We ran r2SCAN on GaAlNP [R3m] (-0.5% biaxial strain in the (0001) plane) and found that its strain energy Es is 0.661 meV/atom and its average in-plane stress (tensile positive) is -1.194 GPa. When WTaN [P4/nmm] is calculated with PBEsol, the density of electronic states g(E) within roughly 0.2 eV on either side of the Fermi level is 0.246 states/eV per atom, the modulus of rigidity (Hill average) is 189.7 GPa, the VRH Young's modulus is 480.6 GPa, the c11 is 610.7 GPa, the c12 is 231.1 GPa and the c13 is 208.0 GPa. We ran vdW-DF on GeTiO4 [Cmmm] (remark: without LO-TO splitting) and found that its highest optical phonon frequency at Γ is 754 cm^-1. When LaLiS2 [R3m] is calculated with rSCAN (remark: doubtful), the me* is 1.12 m₀. When Ni4Co4RuCu [P2/m] is calculated with PBEsol, the magnetic moment per atom is 0.91 μB/atom. We ran r2SCAN+rVV10 on calcium dicarbide [P4_2/mnm] and found that its calculated smallest direct gap is 2.728 eV. We ran r2SCAN on Nb2Cr3Mo [R-3m] (+1% biaxial strain in the (0001) plane) and found that its lowest zone-center optical phonon frequency (negative if imaginary) is 159.9 cm^-1. We ran SevenNet-0 (machine-learned potential) on SrCdIn2Sn [I4mm] and found that its lowest zone-center optical phonon frequency (negative if imaginary) is 17.51 cm^-1. When Ga5IrLa [P4/mmm] is calculated with MACE-MPA-0 (machine-learned potential), the modulus of rigidity (Hill average) is 54.04 GPa, the VRH Young's modulus is 133.4 GPa, the c11 is 173.4 GPa, the c12 is 29.18 GPa, the c13 is 52.40 GPa and the c33 is 138.7 GPa. We ran PET-OMAD-S (machine-learned potential) on Mg4SSe3 [Pm-3m] (at 9 gigapascals) and found that its average volume per atom is 17.5 Å³/atom. We ran PBEsol on Cu3Hf2Sc [P4/mmm] (remark: without LO-TO splitting) and found that its highest optical phonon frequency at Γ is 214 cm^-1. We ran PBEsol on PdRb2S2 [Immm] and found that its lowest zone-center optical phonon frequency (negative if imaginary) is 58.25 cm^-1, its mean electronic dielectric constant ε∞ is 5.723 and its mean long-wavelength refractive index is 2.392. We ran r2SCAN on Na4HgSb2 [R-3m] and found that its cell parameter a is 5.398 Å, its lattice constant c is 28.09 Å, its crystal density is 3.768 g/cc and its average nearest-neighbor distance is 2.973 Å. When cubic boron monoarsenide is calculated with PET-OMat-S (machine-learned potential), the average volume per atom is 14.0 Å³/atom. Experimentally, it has a volume of 13.63 Å³/atom (diffraction). When CsGaH4 [F-43m] is calculated with SCAN+rVV10, the average volume per atom is 19.4 Å³/atom. When IrLiSe2 [R-3m] (ε_biax = +1.5% in the (11-20) plane) is calculated with HSE06, the calculated band-gap energy is 1.72 eV. When Zn4CaS4Se [R3m] is calculated with PBEsol, the me* is 0.17 m₀. We ran PET-OMat-S (machine-learned potential) on V6Ge2P [P-62m] and found that its modulus of rigidity (Hill average) is 81.31 GPa, its VRH Young's modulus is 210.9 GPa, its c11 is 281.0 GPa, its c12 is 141.7 GPa, its c13 is 115.5 GPa and its c33 is 253.9 GPa. When MnTi4Hf [C2/m] (ε_biax = -2.4% in the (001) plane) is calculated with MACE-MPA-0 (machine-learned potential), the lowest zone-center optical phonon frequency (negative if imaginary) is 96.96 cm^-1. When In6N2P2SbAs [P1] is calculated with MACE-MPA-0 (machine-learned potential), the lowest zone-center optical phonon frequency (negative if imaginary) is 44.57 cm^-1. We ran LDA on moly disulfide [P4_2/mnm] and found that its density of electronic states g(E) within roughly 0.2 eV on either side of the Fermi level is 0.641 states/eV per atom. When Ti2WTa2 [I4mm] is calculated with PET-OMat-S (machine-learned potential) (remark: without LO-TO splitting), the highest optical phonon frequency at Γ is 224 cm^-1. We ran r2SCAN+D3(BJ) on 1T-TaTe2 [P-3m1] (remark: without LO-TO splitting) and found that its highest optical phonon frequency at Γ is 221 cm^-1. We ran rev-vdW-DF2 on NiSi [Pmmn] and found that its average volume per atom is 11.6 Å³/atom. Experiment gives NiSi (Pnma) a volume of 12.15 Å³/atom (diffraction).